When ordered Sn0.25Si0.75 (space group #164) (at p = 3 GPa) is calculated with r2SCAN (remark: doubtful: the gap is so narrow that the bands may be crossed or inverted), the computed VBM–CBM gap is 0.04 eV.
We ran WC on RhAgRb2H6 (space group #164) and found that its computed VBM–CBM gap is 2.32 eV.
We ran optB88-vdW on Ta2Se (space group #129) (under uniaxial strain of +2.4% in the [100] direction) and found that its computed VBM–CBM gap is 0.00 eV. Experimentally, unstrained Ta2Se (P4/nmm) has a band gap of 0 eV (a metal, no gap).
We ran evGW0@r2SCAN on MgTe (space group P42/mnm) and found that its computed VBM–CBM gap is 4.09 eV. When MgTe (phase not stated) is measured, the band gap is 3.6 eV.
When AlGaSrS4 (space group #125) is calculated with HSE06, the computed VBM–CBM gap is 3.75 eV.
We ran TASK on TiClI3 (space group #186) (at p = 6 GPa) and found that its computed VBM–CBM gap is 1.80 eV.
When NiIrSr (space group #74) is calculated with SCAN, the computed VBM–CBM gap is 0.00 eV.
We ran HSE06 on NaCsSeF6 (space group #149) ((0001) plane strained biaxially by +2%, remaining dimensions unchanged) and found that its computed VBM–CBM gap is 5.73 eV.
When orthorhombic OsB2 (space group Pmmn) (+1% biaxial strain in the (001) plane) is calculated with HSEsol, the computed VBM–CBM gap is 0.00 eV. Experiment gives unstrained OsB2 (Pmmn) a band gap of 0 eV (a metal, no gap).
When Zr3SnSTe7 (space group #156) ((0001) plane strained biaxially by -3.6%, remaining dimensions unchanged) is calculated with LDA, the computed VBM–CBM gap is 0.00 eV.
We ran HSE06 on AlZr2Sc (space group #139) and found that its computed VBM–CBM gap is 0.00 eV.
When InTlRb2O4 (space group #10) (under biaxial strain of +1% in the (010) plane) is calculated with HSE06, the computed VBM–CBM gap is 2.46 eV.
When rock-salt TiC (under uniaxial strain of +1.5% in the [110] direction) is calculated with r2SCAN, the computed VBM–CBM gap is 0.00 eV.
We ran r2SCAN on zinc-blende InP (space group F-43m) (+3.6% shear strain between [110] and [001]) and found that its computed VBM–CBM gap is 0.90 eV. Experimentally, InP (F-43m) has a band gap of 1.3 eV (p-type).
We ran DD-RSH-CAM on ordered MgSi0.5Ge0.5As2 (space group #82) and found that its computed VBM–CBM gap is 1.94 eV.
We ran r2SCAN on ordered Cd0.8Zn0.2Se0.2Te0.8 (space group #119) (under biaxial strain of -0.75% in the (001) plane) and found that its computed VBM–CBM gap is 1.09 eV.
When SnIrSe4 (space group #12) is calculated with r2SCAN, the computed VBM–CBM gap is 0.00 eV.
When CuAl2AsS2 (space group I-4m2) (on the lattice of CuAl2AsSe2) is calculated with DD-r2SCANH, the computed VBM–CBM gap is 2.04 eV.
When SnCdMgS3 (space group #156) (constrained to the MgPbSnS3 lattice) is calculated with r2SCAN, the computed VBM–CBM gap is 1.11 eV.
When Tl2TiBr6 (space group C2/m) (on the lattice of Tl2ZrBr6) is calculated with MVS, the computed VBM–CBM gap is 1.69 eV.
We ran LDA on Mg5BaP4 (space group #164) (under uniaxial strain of +1.5% in the [1-100] direction) and found that its computed VBM–CBM gap is 0.77 eV.
We ran HSE03 on ScIr3B2 (space group P6/mmm) and found that its computed VBM–CBM gap is 0.00 eV.
We ran HSE06 on ordered Ge0.5Si2Sn0.5C2 (space group #82) ([001] axis strained by +1.5%, remaining dimensions unchanged) and found that its computed VBM–CBM gap is 1.73 eV.
When W5Mo4 (space group I4/mmm) (at 5 GPa) is calculated with HSE06, the computed VBM–CBM gap is 0.00 eV.